Computed values

| Compound | Symmetry | Case | Method | Remark | Result | observed |
|---|---|---|---|---|---|---|
| NbPtS2Se2 | Pm | - | OFR2 | - | calculated bandgap 0.00 eV | - |
| hexagonal RbScS2 | P63/mmc | - | WC | - | directional harmonic mean hole mass ⟨1/m_h*⟩⁻¹ 0.569 m_e | - |
| tetragonal Ba2Zr2N5 | P4/mmm | - | PBEsol | - | volume per atom 17.2 Å^3/atom | - |
| gamma-InSe | R3m | - | optB86b-vdW | - | calculated bandgap 0.31 eV | band gap 1.29 eV (γ) |
| Ti4MoCu3 | P4/mmm | -2.4% uniaxial strain along [100] | LDA | - | density of electronic states g(E) within roughly 0.2 eV on either side of the Fermi level 1.175 states/eV per atom; near-E_F spin polarization 0.73 %; largest single-site spin moment (m_max) 0.577 μ_B | - |
| orthorhombic BaCa2Pb | Cmcm | - | MACE-MPA-0 (machine-learned potential) | doubtful: it relaxed to a cell whose proportions differ from the given one's by over 8% | volume per atom 40.9 Å^3/atom | - |
| hexagonal SrCaPt6Al4 | P6/mmm | - | r2SCAN-L | - | volume per atom 18.2 Å^3/atom | - |
| trigonal MgSnBr6 | P312 | - | PET-MAD-S 1.6 (machine-learned potential) | - | volume per atom 28.3 Å^3/atom | - |
| 3R-TaS2 | R3m | -1% uniaxial strain along [1-100] | r2SCAN+D3(BJ) | - | density of electronic states g(E) within roughly 0.2 eV on either side of the Fermi level 0.738 states/eV per atom; average v_F 2.728 10⁵ m/s; strain energy per atom 1.175 meV per atom; applied uniaxial stress (σ > 0 for tension) -1.869 GPa | - |
| tetragonal HfNi2Si2 | I4/mmm | - | sX-LDA | - | density of electronic states g(E) within roughly 0.2 eV on either side of the Fermi level 0.317 states/eV per atom | - |
| hexagonal UAs | P63/mmc | started as wurtzite | PBEsol | - | volume per atom 29.0 Å^3/atom | UAs (Fm-3m): volume 23.96 Å³/atom (diffraction) |
| rhombohedral Ba3V2O8 | R-3m | - | AM05 | doubtful: it includes the strain energy of another functional's geometry | heat of formation -2.99 eV atom⁻¹ | - |